compound; symmetry; system; theory; remark; ε(0); experiment
CdSnS2; R3m, no. 160; uniaxial [1-100] strain of +1.5%; PBE+D3(BJ); doubtful; 13.7; -
CuAlTi2O6; R3; -; r2SCAN+D3(BJ)-ATM; doubtful; 25.8; -
B6P; R-3m, no. 166; uniaxial [0001] strain of +0.5%; DFT-PBE; -; 7.8; -
CdSO4; Cmcm, no. 63; -; DFT-PBEsol; -; 9.5; -
Y2InN3; P-3m1, no. 164; under 5 GPa pressure; PBE+D3(BJ)-ATM; -; 38.7; -
La2ScAlO6; R-3, no. 148; (0001) in-plane biaxial strain of +1.6%, no out-of-plane cell relaxation; DFT-PBEsol; -; 36.9; -
GeSiC2; P-6m2, no. 187; uniaxial [0001] strain of +0.5%; PBE+D3(BJ); -; 15.5; -
Ga2Al3P4As; R3m, no. 160; -; DFT (r2SCAN); -; 10.5; -
GeC; P3m1, no. 156; -; DFT-PBEsol; -; 11.1; -
rutile-type ZrO2; -; (001)-plane biaxial strain: -1.5%; DFT-PBEsol; -; 34.7; unstrained ZrO2 (phase not stated): static permittivity 25
LiF; -; -; DFT-PBE; -; 10.7; static permittivity 8.8
WMo3S8; Pmm2, no. 25; under +1.8% shear between [100] and [010]; PBE+D3(BJ); -; 12.6; -
CdZn3S2Se2; R3m, no. 160; (11-20) in-plane biaxial strain of +2.4%, no out-of-plane cell relaxation; DFT-PBEsol; doubtful; 10.8; -
half-Heusler ZrCoSb; -; -; DFT-PBE; -; 27.9; -
Mg2OsH6; Fm-3m, no. 225; (111)-plane biaxial strain: -1.5%; DFT-PBEsol; -; 15.4; -
NaMgAs; P4/nmm; -0.5% uniaxial strain along [100]; DFT-PBEsol; doubtful; 16.7; -
ZnSe; -; (110)-plane biaxial strain: -1.5%; DFT-PBEsol; doubtful; 10.1; unstrained ZnSe (F-43m): static permittivity 9.2 (300 K)
Cu3NbS4; P-43m, no. 215; cell parameters taken from Cu3VS4; DFT-PBEsol; -; 7.6; -
ScInAl2N4; P3m1; at 1.5 GPa; DFT (r2SCAN); -; 10.5; -
CaS; F-43m, no. 216; -; revPBE+D3(BJ); -; 6.1; CaS (Fm-3m): static permittivity 9.3
Ca2ZnN2; I4/mmm; +0.8% biaxial strain in the (001) plane; DFT-PBEsol; doubtful; 15.9; -
α-Ga2O3; R-3c, no. 167; -; DFT-PBEsol; -; 15.0; Ga2O3 (alpha, corundum, R-3c): static permittivity 12.14 (film, in the basal plane, 300 K, infrared ellipsometry with LST relation)
ScInGa2O6; P-3m1, no. 164; (10-10)-plane biaxial strain: -2%; DFT-PBEsol; -; 18.0; -
rock-salt CsCl; -; +2% strain along [110], no Poisson relaxation; DFT-PBEsol; -; 6.4; unstrained CsCl (Pm-3m): static permittivity 7.2 (table mostly at 300 K)
ScAlO3 perovskite; Pnma; +2.4% biaxial strain in the (001) plane; DFT-PBE; -; 21.4; -
Cs2LiGaH4F2; C2/m, no. 12; uniaxial [001] strain of -2%; DFT-PBEsol; -; 8.8; -
Al2PAs; P3m1; -1.6% uniaxial strain along [0001]; DFT-PBEsol; -; 11.1; -
ScGaAl2N4; Pm, no. 6; (001)-plane biaxial strain: +0.8%; DFT-PBE; -; 10.8; -
CdI2-type MgI2; P-3m1, no. 164; -; PBE+D3(BJ); -; 7.5; -
Cs2AgSbCl6 double perovskite; Fm-3m, no. 225; -; DFT-PBEsol; -; 12.7; -
Cs2GeF6; Fm-3m, no. 225; cell parameters taken from Cs2SiF6; DFT (r2SCAN); -; 4.7; -
BeSO4; I-4; at 4 GPa; DFT-PBE; -; 4.5; -